DFT results

MgCdZn2O4 (P3m1) (+0.75% biaxial strain in the (11-20) plane) was studied in PBE, where its mean atomic volume equals 13 Å3/atom. MgCdSTe (R3m, #160) (+0.5% biaxial strain parallel to (11-20)) was studied in CHGNet 0.3.0 (machine-learned potential), where its mean atomic volume equals 29 Å3/atom. Within PBE+D3(BJ), zinc-blende AlP (F-43m) is found to have a mean atomic volume of 20 Å3/atom. Within PBEsol, In4Ga2PAs5 (P3m1, #156) is found to have a mean atomic volume of 26 Å3/atom. InGa2P3 (P3m1, #156) was studied in PBE+D3, where its mean atomic volume equals 22 Å3/atom. Ba3SrTe4 (Pm-3m, #221) (-2% axial strain in the [110] direction) was studied in MACE-MPA-0 (machine-learned potential), where its mean atomic volume equals 43 Å3/atom. Measurements on unstrained LaTaO4 (Cmc21) find a volume of 13.72 Å³/atom (diffraction). Within WC, orthorhombic lanthanum tantalate (+3.6% biaxial strain parallel to (001)) is found to have a mean atomic volume of 14 Å3/atom. Within PBE+D3(BJ), NbW2MoSe8 (P-6m2) (-3% biaxial strain in the (0001) plane) is found to have a mean atomic volume of 19 Å3/atom.